DFT results

Compound; Symmetry; Case; observed; Method; Result
Be2PN3; Cmc21; -0.75% uniaxial strain along [001]; -; hybrid DFT (HSE06); calculated smallest direct gap 6.480 eV
AsF6O2P; P-1, no. 2; at 8 GPa; -; HSE06+D3(BJ); calculated smallest direct gap 7.756 eV
InSiTe4TlZn; I222, no. 23; +1.5% uniaxial strain along [100], other dimensions held; -; HISS; "calculated smallest direct gap 0.742 eV; energy relative to the unstrained cell 1.408 meV/atom; uniaxial stress, positive in tension 0.967 GPa"
ordered AgBTe0.5SSe0.5; C2, no. 5; +3.6% biaxial strain in the (001) plane, other dimensions held; -; hybrid DFT (HSE06); calculated smallest direct gap 2.331 eV
Al2B3N5; Imm2, no. 44; +2% biaxial strain in the (001) plane; -; hybrid DFT (HSE06); calculated smallest direct gap 4.536 eV
ordered Sc0.25In0.25Al0.5N; P2/m, no. 10; -; -; hybrid DFT (HSE06); "calculated smallest direct gap 3.207 eV; hole mass (harmonic mean over directions) 0.555 m_e"
MgO5SiSn; Cc, no. 9; -; -; B3LYP; calculated smallest direct gap 5.408 eV
ordered Zn2SbI0.5Br0.5; I-4, no. 82; on the lattice of Zn4As2IBr; -; HLE17; calculated smallest direct gap 1.719 eV
ordered In0.25Ga0.75P0.5As0.5; P3m1, no. 156; at 2 GPa; -; DFT (r2SCAN); calculated smallest direct gap 1.087 eV
CaWO4; I41/a; +3% uniaxial strain along [001]; -; hybrid DFT (HSE06); "calculated smallest direct gap 5.844 eV; energy relative to the unstrained cell 3.465 meV/atom; uniaxial stress, positive in tension 2.730 GPa"
ordered Hg0.4Zn0.6Se0.8Te0.2; R3m, no. 160; at 6 GPa; -; hybrid DFT (HSE06); calculated smallest direct gap 0.785 eV
ZnV2O6; Amm2; -1% biaxial strain in the (001) plane; unstrained ZnV2O6 (C2/m): smallest direct gap = 2.6 eV (powder, diffuse reflectance); LDA+U; calculated smallest direct gap 2.034 eV
Ga3PAsSb; Cm; -; -; hybrid DFT (HSE06); "calculated smallest direct gap 0.420 eV; hole mass (harmonic mean over directions) 0.135 m_e"
AgCs3K2Sb2; R-3m, no. 166; -3% biaxial strain in the (0001) plane; -; OFR2; calculated smallest direct gap 1.686 eV
Li2BaSiO4 (lithium barium orthosilicate); I-42m, no. 121; -; -; DD-r2SCANH; calculated smallest direct gap 8.320 eV
MoW3O12; Pm; +1.6% biaxial strain in the (001) plane, other dimensions held; -; SCAN0; calculated smallest direct gap 3.352 eV